{"formula": "K2PtF6", "sg": "P-3m1", "xc": "r²SCAN", "formation energy [eV per atom]": -2.4, "experiment": "formation enthalpy = -2055 kJ/mol, or -2.367 eV per atom (at 298 K, by solution calorimetry)"}
{"formula": "HfO3Sn", "sg": "R3m", "xc": "r²SCAN", "formation energy [eV per atom]": -2.7}
{"formula": "BaS3Ta", "sg": "P63/mmc", "xc": "r²SCAN+rVV10", "formation energy [eV per atom]": -1.8}
{"formula": "PRhSc", "sg": "Pnma", "xc": "r²SCAN+rVV10", "formation energy [eV per atom]": -1.4}
{"formula": "InLa3O6", "sg": "Cmc21", "xc": "r²SCAN", "formation energy [eV per atom]": -3.2}
{"formula": "IrK2Pd3Te4", "sg": "P-4m2", "xc": "r²SCAN", "formation energy [eV per atom]": -0.5}
{"formula": "CdGeLi2", "sg": "F-43m", "xc": "r²SCAN", "formation energy [eV per atom]": -0.3}
{"formula": "antimony(III) iodide (SbI3)", "sg": "R3c", "xc": "r²SCAN+rVV10", "formation energy [eV per atom]": -0.3, "experiment": "SbI3 (R-3): formation enthalpy = -24 kcal/mol (298 K)"}
{"formula": "AcAlGeO6Sr", "sg": "F-43m", "xc": "HSE06", "formation energy [eV per atom]": -2.9}
{"formula": "LaLi2Sn", "sg": "Fm-3m", "xc": "r²SCAN", "formation energy [eV per atom]": -0.6}
{"formula": "Ba4O3(O2)", "sg": "I4mm", "xc": "r²SCAN", "formation energy [eV per atom]": -2.5}
{"formula": "Ag4BaSb2", "sg": "R-3m", "xc": "r²SCAN", "formation energy [eV per atom]": -0.4}